DFT results

| Crystal | Space group | System | lab value | Theory | Calculated band gap [eV] |
|---|---|---|---|---|---|
| WP2 | Cmc21 | - | band gap = 0 eV (a metal, no gap) | r2SCAN+rVV10 | 0.00 |
| AlNaSi3O8 | P-4 | - | - | DD-r2SCANH | 9.93 |
| MnHgCs2F6 | Fm-3m | - | - | r2SCAN+U | 1.21 |
| Ca8GeC | Fm-3m | - | - | DFT-PBE | 0.00 |
| Li4H2B4O9 | C2 | - | - | hybrid DFT (HSE06) | 8.74 |
| RbClO3 | R3m | - | - | hybrid DFT (HSE06) | 7.16 |
| Ag2TlRbI6 | P1 | - | - | r2SCAN+rVV10 | 1.06 |
| CuRe3Ti4 | P4/mmm | - | - | DFT (r2SCAN) | 0.00 |
| Ba2PBr | Fd-3m | - | - | DD-RSH-CAM with spin-orbit coupling | 2.23 |
| Cr2SiO7 | P1 | - | - | r2SCAN+U | 0.99 |
| PtYb | Cmcm | - | - | DFT (r2SCAN) | 0.00 |
| claudetite II (As2O3) | P21/c | - | band gap = 4.0 eV (monoclinic) | HSE06+D3 | 4.48 |
| Tc2CaBaO6 | Cmcm | - | - | DFT (r2SCAN) | 1.17 |
| Cd2MgS3 | Imm2 | - | - | r2SCAN+rVV10 | 2.22 |
| WTa2BaSe6 | P6322 | - | - | hybrid DFT (HSE06) | 1.37 |
| RbCsCl | R3m | - | - | r2SCAN+rVV10 | 0.00 |
| NaNO2 | Pmmn | - | NaNO2 (phase not stated): optical gap = 3.14 eV (single crystal, 298 K, approximate value, ferroelectric phase, intrinsic absorption edge) | hybrid DFT (HSE06) | 4.00 |
| Na2ZnSiTe4 | P4/nbm | - | - | HSEsol | 1.13 |
| Mn3C | Pnma | - | - | DFT-PBE | 0.00 |
| Cd3Pt2Ba | P6/mmm | no spin | - | DFT (r2SCAN) | 0.00 |
| CrKP2Se7 | C2 | - | - | DFT (r2SCAN) | 1.72 |
| LaF3 | Pnma | - | LaF3 (P-3c1): optical gap = 10.1 eV (295 K, synchrotron VUV absorption edge) | hybrid DFT (HSE06) | 9.74 |
| ZnCaCsCl5 | C2/c | - | - | hybrid DFT (HSE06) | 6.22 |
| zinc-blende MnO | - | - | MnO (manganosite, Fm-3m): band gap = 3.6 eV | hybrid DFT (HSE06) | 1.94 |